r2SCAN meta-GGA predicts that monoclinic barium yttrium bismuth oxide (Ba2YBiO6) in C2/m, monoclinic has a heat of formation of -2.67 eV/atom.
r²SCAN+rVV10 predicts that orthorhombic NpBiCl2F6 in Pmmn, orthorhombic has a shortest Np–F bond length of 2.03 Å, a shortest Bi–F bond length of 2.30 Å and a shortest Bi–Cl bond length of 2.48 Å.
r2SCAN meta-GGA predicts that orthorhombic La-Cu-Ga compound La2Cu5Ga3 in Ibam, orthorhombic has a La-site V_zz of 3.62 ×10²¹ V/m², an EFG asymmetry parameter η at the La site of 0.48, a modulus of the lanthanum nuclear quadrupole coupling e²Qq/h of 18.0 MHz and a highest pure quadrupole resonance frequency of lanthanum of 3.77 MHz.
r2SCAN meta-GGA gives Sr2AgIn3Ga4 in P-4m2 an average interband ε₂ between 800 and 2500 nm of 29.
r²SCAN shifted to the HSE06 gap gives rhombohedral silver vanadium fluoride (AgVF6) in R-3m, rhombohedral a refractive index in the long-wavelength limit of 1.91, a high-frequency dielectric constant of 3.65, an optical constant n at 589 nm of 2.04, an optical birefringence (λ → ∞) of 0.018, a Δn(589 nm) of 0.024 and an Abbe value of 6.8.
r2SCAN meta-GGA predicts that Mg2Tb Laves phase has an average volume per atom of 26.0 A^3/atom. Measurements on it find a volume of 26.26 Å³/atom (diffraction).
r2SCAN meta-GGA predicts that orthorhombic Y-Ru-Zn compound Y3Ru2Zn9 in Immm, orthorhombic has a minimum Zn–Zn interatomic distance of 2.52 Å, a shortest Ru–Zn bond length of 2.57 Å, a shortest Y–Ru bond length of 2.91 Å and a shortest Y–Zn bond length of 2.95 Å.
r²SCAN + SOC predicts that Ba6PN2F3 in C2/m has a valence-band spin splitting of 0.00 meV, a coefficient α of the SOC-induced valence-band spin splitting of 0.00 eV Å, a spin-orbit-induced spin splitting in the conduction band of 0.00 meV and a conduction-band spin-splitting coefficient α of 0.00 eV Å.
r²SCAN+U gives Ni2Fe3P6TeO24 in R3 a m* of holes parallel to the (001) plane of 7.8 mₑ and an effective hole mass along the crystallographic c axis of 12 mₑ.
r2SCAN meta-GGA predicts that tetragonal Sr-Sc-Mg-Pt compound SrScMgPt2 in I-4m2, tetragonal has an energy width ΔE of the hyperbolic window of 0.00 eV and an average interband ε₂ between 800 and 2500 nm of 25.
r2SCAN meta-GGA gives Ca6Mg3Ag in P21/m a ρλ product along the least favorable axis of 26.4 ×10⁻¹⁶ Ω m².
r2SCAN meta-GGA predicts that half-Heusler CoVSb has an average volume per atom of 16.4 A^3/atom.